Calculated properties

compound, symmetry, case, functional, remark, result, observed
Mg7Si4O14(OH)2, C2, -, AM05, -, length of lattice vector a 10.255 angstrom; unit-cell parameter b 11.649 angstrom; lattice parameter c 5.690 angstrom; β 126.53 degrees, -
SrGa2O4, P21/c, -, RPBE, -, average volume per atom 15.5 A^3/atom, volume = 14.42 Å³/atom (diffraction)
Ba2InSbSe5, Cmc21, -, optB86b-vdW, -, formation energy -1.23 eV/atom, -
Ir3Ge7-type molybdenum antimonide, -, -, r2SCAN+D3, -, longitudinal elastic wave velocity 4.80 km s⁻¹; transverse speed of sound 2.59 km s⁻¹; θ_D 307 K, "Debye temperature = 283 K (polycrystal, calorimetric, relaxation calorimetry)"
TlSe-type thallium indium ditelluride, -, -, PBE0, -, calculated energy gap 1.75 eV, band gap = 0.86 eV (indirect)
lithium oxide, Fm-3m, -, r2SCAN+rVV10, -, single-crystal elastic constant C33 221 GPa; single-crystal elastic constant C44 65.1 GPa; single-crystal elastic constant C66 65.1 GPa, "C44 = 59 GPa (300 K, inelastic neutron scattering)"
B3 aluminum phosphide, -, with r2SCAN cell and atomic positions, "r2SCAN with independent particles and HSE06's gap, where absorption reaches 1 per μm", "by direct transitions alone, 1.92 eV above the indirect gap", calculated opt. band gap 4.21 eV, band gap = 2.45 eV (300 K)
rock salt barium telluride, -, -, HSE, -, length of lattice vector a 7.047 angstrom, "a = 6.99 Å (rock-salt, 298 K)"
tin selenohypodiphosphate, P2_1/c, lattice parameters and atomic positions from r2SCAN+rVV10, "G0W0@r2SCAN, plus r2SCAN's shift by spin-orbit coupling", -, calculated minimum direct band gap 2.09 eV, band gap = 1.73 eV (single crystal)
h-yttrium manganite, P6_3cm, -, HSEsol, -, calculated minimum direct band gap 2.62 eV, "optical gap = 1.28 eV (hexagonal, single crystal, 298 K, absorption edge)"
titanium trisulfide, P2_1/m, lattice parameters and atomic positions from r2SCAN+rVV10, r2SCANh, -, calculated energy gap 1.07 eV, "band gap = 0.9 eV (77 K, photocurrent spectroscopy)"
niobium tin carbide MAX phase, -, -, optB88-vdW, -, bulk modulus B_0 162 GPa, "bulk modulus = 180 GPa (211 MAX phase, hexagonal, powder, 300 K, high-pressure synchrotron XRD in DAC)"